Calculated properties

PdGa2I8 (C2/m); HSE; calculated E_gap: 1.85 eV
TlBi2O4I (P4/mmm); HSE; calculated E_gap: 2.17 eV
AgCuIn2S4 (I-4); HSE; calculated E_gap: 1.32 eV
LiPO3 (P-1); HSE; calculated E_gap: 7.72 eV
LiBO2 (Pca21); HSE; calculated E_gap: 9.95 eV [expt.: LiBO2 (P21/c): optical gap = 7.56 eV (vacuum-UV transmission cutoff)]
Tl4Au5Te4 (C2/m); GGA-PBEsol; calculated E_gap: 0.00 eV
RbFeMo2O8 (P-3m1); HSE; calculated E_gap: 3.92 eV
CsCaCl3 (R-3c); evGW0; calculated E_gap: 8.94 eV